Q: What does DFT-r2SCAN give for Au2Sc3F15 (space group P-1)?
A: The ΔE_f is -2.98 eV/atom.

Q: What does r2SCAN+U give for BeMnAl2O6 (space group Pmn21) (remark: the magnetic order is undecided)?
A: The maximum local moment m_max is 2.54 μ_B and the J_s is 0.00 T.

Task: estimate the r2SCAN+U result for Na2Fe(O2)(PO4) (space group P21/m).
Answer: volume per atom 11.2 Å3/atom

Task: estimate the r2SCAN+rVV10 result for Cs2AgPS4 (space group P-1).
Answer: calculated density 3.84 g/cm³, energy relative to the most stable decomposition products -10 meV/atom and cohesive energy E_c 3.50 eV/atom

Q: What does r2SCANh give for SrLaCuH6 (space group Cm)?
A: The calculated direct band gap is 0.90 eV.

Q: What does DFT-r2SCAN give for hexasodium disilicate (Na6Si2O7) (space group C2)?
A: The ΔE_f is -2.33 eV/atom.
As measured, Na6Si2O7 (phase not stated) has a formation enthalpy of -3632 kJ/mol (298 K).

Q: What does DFT-r2SCAN give for TlGdS2 (space group R-3m)?
A: The net magnetic moment μ is 0.00 μB/atom.

Task: estimate the DFT-r2SCAN result for RbO4 (space group I422).
Answer: calculated density 2.33 g/cm³, energy relative to the most stable decomposition products 177 meV/atom, cohesive energy E_c 2.82 eV/atom and N(E_F) 0.91 per eV per atom

Task: estimate the DFT-r2SCAN result for diiron silicide (Fe2Si) (space group Cmcm).
Answer: maximum local moment m_max 2.64 μ_B, J_s 1.52 T, abs(P(E_F)) 54 % and energy advantage of parallel spin alignment over the best alternative arrangement 6 meV per magnetic atom

Task: estimate the r2SCAN+rVV10 result for rubidium tetrachlorocuprate(II) (Rb2CuCl4) (space group Cmce).
Answer: ΔE_f -1.69 eV/atom

Task: estimate the DFT-r2SCAN result for BeAlB (space group F-43m).
Answer: bulk modulus K 146 GPa

Task: estimate the crystal optics for second-harmonic generation (r2SCAN+rVV10's bands, shifted to HSE06's gap) result for barium aluminum sulfide (BaAl2S4) (space group Ama2) (wavelength: 1550).
Answer: optical anisotropy Δn (1550 nm) 0.083 and min. phase-matched λ_2ω 412 nm

Q: What does r2SCAN+rVV10 give for TlEuSe2 (space group R-3m)?
A: The net magnetic moment μ is 0.00 μB/atom.

Q: What does r2SCAN+U give for uranium(V,VI) oxide (U3O8) (space group C2/m)?
A: The volume per atom is 13.9 Å3/atom.
When U3O8 (C222) is measured, the volume is 15.08 Å³/atom (diffraction).

Q: What does r2SCAN+rVV10 with independent particles and G0W0's gap, where absorption reaches 1 per μm give for K4SeS2 (space group R-3m) (gap: G0W0, wavelength: 589, thickness: 500) (remark: 0.54 eV above the gap)?
A: The E(α = 1 μm⁻¹) is 4.10 eV.

Q: What does DFT-r2SCAN give for LiLu2Cl6 (space group C2/m)?
A: The calculated density is 4.33 g/cm³, the energy relative to the most stable decomposition products is 83 meV/atom and the cohesive energy E_c is 4.28 eV/atom.

Q: What does r2SCAN+rVV10 give for Gd3CCl4 (space group P3m1) (remark: the magnetic order is undecided)?
A: The maximum local moment m_max is 7.28 μ_B, the J_s is 1.35 T, the abs(P(E_F)) is 100 % and the energy advantage of parallel spin alignment over the best alternative arrangement is 0.0 meV per magnetic atom.

Task: estimate the r2SCAN+rVV10 result for PbSc2S4 (space group Pnma).
Answer: calculated bandgap 1.90 eV

Q: What does DFT-r2SCAN give for LuAuSb (space group P63/mmc)?
A: The bulk modulus K is 81 GPa.

Task: estimate the r2SCAN+rVV10 result for K3Fe3Cl13 (space group P2).
Answer: calculated density 2.35 g/cm³, energy relative to the most stable decomposition products 56 meV/atom and cohesive energy E_c 3.28 eV/atom

Task: estimate the DFT-r2SCAN result for Mn2CdP2 (space group P-3m1).
Answer: net magnetic moment μ 0.00 μB/atom

Q: What does DFT-r2SCAN give for NaAlSi2O6 (space group P2)?
A: The ΔE_f is -2.96 eV/atom.
In the lab, NaAlSi2O6 (phase not stated) shows a formation enthalpy of -3029.4 kJ/mol, or -3.1398 eV/atom (298 K).

Q: What does r2SCAN+rVV10 give for titanium(III) chloride (TiCl3) (space group P-31c)?
A: The net magnetic moment μ is 0.25 μB/atom.

Q: What does r2SCAN+rVV10 give for Tl5O4F2 (space group C2/m)?
A: The net magnetic moment μ is 0.00 μB/atom.

Task: estimate the DFT-r2SCAN result for Na3Mn3Ge2Te8 (space group R-3m) (remark: the magnetic order is undecided).
Answer: maximum local moment m_max 4.40 μ_B, J_s 0.00 T, abs(P(E_F)) 0.0 % and energy advantage of parallel spin alignment over the best alternative arrangement -3 meV per magnetic atom

Task: estimate the DFT-PBE result for SmRu (space group Pnma).
Answer: bulk modulus K 82 GPa

Q: What does DFT-PBE give for cubic zirconium monocarbide?
A: The volume per atom is 13.1 Å3/atom.
In the lab, it shows a volume of 12.98 Å³/atom (298 K, diffraction).

Q: What does HSEsol give for TlScSe2 (space group R-3m)?
A: The calculated bandgap is 0.88 eV.

Q: What does r2SCAN+rVV10 give for Be2As2O7 (space group Cmmm)?
A: The volume per atom is 9.3 Å3/atom.

Task: estimate the DFT-HSE06 result for KTl2ScF6 (space group I4/m).
Answer: calculated direct band gap 5.51 eV

Task: estimate the DFT-r2SCAN result for NaPt4Ga2 (space group P42/mnm) (ISPIN = 1).
Answer: ΔE_f -0.58 eV/atom

Task: estimate the DFT-PBE result for Gd2CuAl (space group Fm-3m).
Answer: volume per atom 23.3 Å3/atom